DFT results

DFT (PBE) gives Nb₆BiSb in Pm-3, no. 200 a calculated band gap of 0.00 eV.
DFT (PBEsol) predicts that CsPbCl3 in Pnma has a calculated band gap of 3.13 eV.
DFT-LDA predicts that the (11-20) surface of Mg3SSe2 in P3m1 (8.3 Å film) has a calculated band gap of 2.73 eV.
DFT-LDA gives CaMg₂N₂ in P-3m1, no. 164 a calculated band gap of 2.39 eV. As measured, it has a band gap of 3.2 eV (trigonal P-3m1, powder, 300 K, diffuse reflectance).
DFT (PBE) predicts that the (11-20) surface of MgHgZnTe3 in P3m1 (11.2 Å film) has a calculated band gap of 1.43 eV.
HSE06@PBE gives BaSrHf₂O₆ in P4/mmm, no. 123 a calculated band gap of 5.45 eV.
LAK gives orthorhombic GeSe a calculated band gap of 0.98 eV. When it is measured, the band gap is 1.08 eV (powder, optical reflectance).
HSE06@PBE gives a 2D form of AgP₂BiSe₆ in R-3, no. 148 (4 layers) a calculated band gap of 2.03 eV. Measurements on bulk AgP2BiSe6 (R-3) find a band gap of 1.44 eV (single crystal, optical transmission).
WC predicts that TaNbAs₂O₁₀ in Pmc2₁, no. 26 has a calculated band gap of 2.70 eV.
DFT-LDA predicts that zinc-blende BP in F-43m, no. 216 has a calculated band gap of 1.21 eV. In experiments on it, the band gap is 2.1 eV (indirect).
HSE06@PBE gives thortveitite-type Y₂Si₂O₇ a calculated band gap of 6.57 eV.
HSE06@PBE gives InCl in Cmcm, no. 63 a calculated band gap of 1.68 eV.
DFT (PBEsol) predicts that the PtPb₄(100) surface in P4/nbm, no. 125 (10.0 Å film) has a calculated band gap of 0.00 eV. As measured, bulk PtPb4 (tetragonal, related to C16, P4/nbm) has a band gap of 0 eV (a metal, no gap).
HSE06@PBE predicts that a (11-20) thin film of LiInS₂ (about 8 Å thick (on the ordered crystal's own axes)) has a calculated band gap of 3.49 eV.
DFT (PBEsol) gives the Sn₂Sb₂Te₅(010) surface in Cm, no. 8 (6.2 Å film) a calculated band gap of 0.60 eV.
DFT (r2SCAN) gives the TiCo(110) surface in Pm-3m, no. 221 (10.4 Å film) (remark: doubtful) a calculated band gap of 0.00 eV. Experiment gives bulk TiCo (Pm-3m) a band gap of 0 eV (a metal, no gap).